Formula, Symmetry, System, Method, Remark, Volume [Å3/atom], experimental value
monoclinic CuAuK2Se2, No. 12, +0.75% (010) biaxial strain, MACE-MPA-0 (machine-learned potential), -, 33.0, -
MgBeZn2Te4, P3m1, -, r2SCAN, -, 28.3, -
hexagonal scandium monotelluride, No. 194, -, PET-OMAD-S (machine-learned potential), -, 24.3, "volume = 24.71 Å³/atom (293 K, diffraction)"
tetragonal Ni2HfSi2, No. 139, uniaxially strained by -0.75% along [100], r2SCAN, -, 13.3, -
tetragonal BiZnSrF, No. 129, +1.5% (001) biaxial strain, SevenNet-l3i5 (machine-learned potential), -, 24.7, -
C6H14O5, C2, at 1.5 GPa, HSE06+D3(BJ), -, 7.2, "C6H14O5 (C2) at ambient pressure: volume = 7.92 Å³/atom (296 K, diffraction)"
wurtzite zinc monosulfide, No. 186, -, TM, -, 19.4, volume = 19.81 Å³/atom (diffraction)
triclinic C20H10N2, No. 2, at 1.5 GPa, HSE06+D3(BJ), doubtful: the cell isn't fully relaxed, 9.2, "C20H10N2 (P-1) at ambient pressure: volume = 10.24 Å³/atom (100 K, diffraction)"